Calculated properties

Crystal & Space group & Case & Functional & Remark & Result & experiment \\
\hline
Co$_{8}$IrPt$_{23}$ intermetallic & P4/mmm & (111) surface plane, slab: large & r²SCAN & - & ΔE_H$_{2}$O* (r2SCAN) -0.61 eV; ΔE_NH$_{3}$* (r2SCAN) -1.38 eV; E$_{ads}$(H$_{2}$O) − E$_{ads}$(NH$_{3}$) (r2SCAN) 0.77 eV & - \\
CuCrP$_{2}$S$_{6}$ (CCPS) & P2$_{1}$/c & - & r²SCAN+rVV10 & - & cell volume per atom 19.7 Å³/atom & CuCrP2S6 (Pc): volume 19.53 Å³/atom (diffraction) \\
magnesium beryllium oxide (Mg$_{15}$BeO$_{16}$) & F$\bar{4}$3m & (311) surface plane & LDA & perhaps lowered by a distortion & surface formation energy 1.02 J/m² & - \\
MgSb2O4 & P42/mbc & - & r²SCAN & - & ρ 5.11 g/cm^3; energy relative to the most stable decomposition products -53 meV per atom; atomization energy per atom 4.51 eV/atom & density 5.09 g/cm³ \\
iridium platinum germanide (IrPt$_{3}$Ge$_{4}$) & P2$_{1}$/m & (012) surface plane & r²SCAN & - & work function φ 4.90 eV & - \\
BiZn7O3F13 & P21/m & (40-1) surface & band alignment in G0W0 (on r²SCAN's bands) & - & ionization energy (G0W0) 9.79 eV; depth of the G0W0 conduction band minimum below the vacuum level at the most stable surface 6.98 eV & - \\
Zn$_{3}$(BO$_{3}$)$_{2}$ (zinc orthoborate) & Pnnm & - & HSE06 & - & computed direct band gap 4.76 eV & - \\
SrGa$_{2}$Se$_{4}$ (strontium selenogallate) & Fddd & substitutional As on the Se site (As$_{Se}$) & the study of a defect (r²SCAN, against HSE06's band edges) & - & defect formation energy (DFE) with E$_{F}$ at the center of the band gap, under defect-favoring growth conditions 1.11 eV & - \\
BeB2 & P-3m1 & - & r²SCAN & - & ρ 2.33 g/cm^3; atomization energy per atom 5.31 eV/atom; electronic DOS g(E$_{F}$) 0.141 per eV per atom & BeB2 (phase not stated): density 2.42 g/cm³ (pycnometry) \\
Ba$_{2}$LuHfHO$_{5}$ & Pmc2$_{1}$ & - & a fit to the RPA's screening (on r²SCAN's bands) & - & screening wavenumber 1.39 Å⁻¹ & - \\
scandium tantalum carbide (ScTaC$_{2}$) & R$\bar{3}$m & - & r²SCAN & - & ρ 8.87 g/cm^3; energy relative to the most stable decomposition products -37 meV per atom; atomization energy per atom 7.61 eV/atom; electronic DOS g(E$_{F}$) 0.12 per eV per atom & - \\
MgCoSnO4 & Imma & - & r²SCAN & - & magnetic moment per atom 0.00 μB/atom & - \\
MgNiZrTi$_{3}$O$_{10}$ & P$\bar{1}$ & - & HSE06 & - & computed direct band gap 4.02 eV; ρ 4.57 g/cm^3; energy relative to the most stable decomposition products 62 meV per atom & - \\
iron aluminum oxide (FeAlO$_{3}$) & C2/m & - & r²SCAN+U & - & formation energy from the elements -2.50 eV/atom & - \\
molybdenum aluminum boride (Mo$_{2}$AlB$_{2}$) & P4/mbm & (221) surface plane & r²SCAN & - & surface formation energy 2.94 J/m² & - \\
Ba2Ti3O8 & Pmmn & (011) surface & r²SCAN & may be polar & surface formation energy 1.27 J/m² & - \\
NiAl$_{4}$GeO$_{9}$ & Cc & - & r²SCAN+U & - & cell volume per atom 8.8 Å³/atom & - \\
strontium magnesium tantalum nitride (SrMgTaN$_{3}$) & Cmcm & - & r²SCAN, with faces that a learned potential relaxed and DFT didn't & - & 5 nm particle formation energy from slabs optimized with a machine learning potential rather than DFT -1.179 eV/atom & - \\
hafnium tin oxide (HfSn$_{2}$O$_{6}$) & Cmmm & - & HSE06 & - & computed energy band gap 3.39 eV & - \\
Pd$_{6}$Cu$_{3}$Al intermetallic & P2$_{1}$/m & - & r²SCAN & - & ρ 10.33 g/cm^3; energy relative to the most stable decomposition products 35 meV per atom; atomization energy per atom 4.31 eV/atom; electronic DOS g(E$_{F}$) 0.29 per eV per atom & - \\
HgRhSiO$_{4}$(OH) & Pnma & - & PBEsol & - & cell volume per atom 10.4 Å³/atom & - \\
yttrium hafnium telluride (Y$_{2}$Hf$_{3}$Te$_{2}$) & I4/mmm & - & r²SCAN & - & ρ 8.97 g/cm^3; energy relative to the most stable decomposition products 74 meV per atom; atomization energy per atom 5.37 eV/atom; electronic DOS g(E$_{F}$) 0.43 per eV per atom & - \\
scandium platinum silicide (Sc$_{2}$PtSi$_{6}$) & Cmmm & - & r²SCAN & - & ρ 5.11 g/cm^3; energy relative to the most stable decomposition products 132 meV per atom; atomization energy per atom 5.13 eV/atom; electronic DOS g(E$_{F}$) 0.28 per eV per atom & - \\
Be$_{15}$Sc$_{2}$Ge$_{15}$N$_{32}$ & P1 & - & r²SCANh & - & formation energy from the elements -0.80 eV/atom & - \\